- FeSi2 (I4/mcm): PET-OMat-S (machine-learned potential) (remark: not the ground state) V/N 12.4 Å³/atom [measured: FeSi2 (P4/mmm): volume 12.47 Å³/atom (diffraction)]
- GaMg$_2$ (P-62m, no. 189), using the Mg$_2$Si cell parameters: r2SCAN (remark: doubtful) density of electronic states g(E) within roughly 0.2 eV on either side of the Fermi level 0.471 states/eV per atom
- AlCo$_3$Hf$_2$ (R-3m, no. 166): PBEsol frequency of the lowest Γ-point optical mode (negative values denote imaginary frequencies) 91.19 1/cm
- CoRuZrSi$_2$ (I-4m2, no. 119): PBEsol density of electronic states g(E) within roughly 0.2 eV on either side of the Fermi level 0.495 states/eV per atom, G$_{VRH}$ 100.7 GPa, aggregate Young's modulus Y (VRH) 258.8 GPa, elastic modulus C$_{11}$ 313.3 GPa, elastic modulus C$_{12}$ 150.0 GPa, elastic modulus C$_{13}$ 135.8 GPa
- zinc-blende BP (F-43m): SCAN0 V/N 11.4 Å³/atom [measured: volume 11.77 Å³/atom (diffraction)]
- Zn$_2$TiSi (P4/mmm, no. 123), (001) in-plane biaxial strain of -2%: HSEsol V/N 13.4 Å³/atom
- Sn$_3$Ti$_2$C$_5$ (P3m1, no. 156): PET-MAD-S 1.6 (machine-learned potential) enthalpy of formation 0.28 eV/atom
- Hf$_5$C (R-3m, no. 166): HSE06+D3(BJ) V/N 19.0 Å³/atom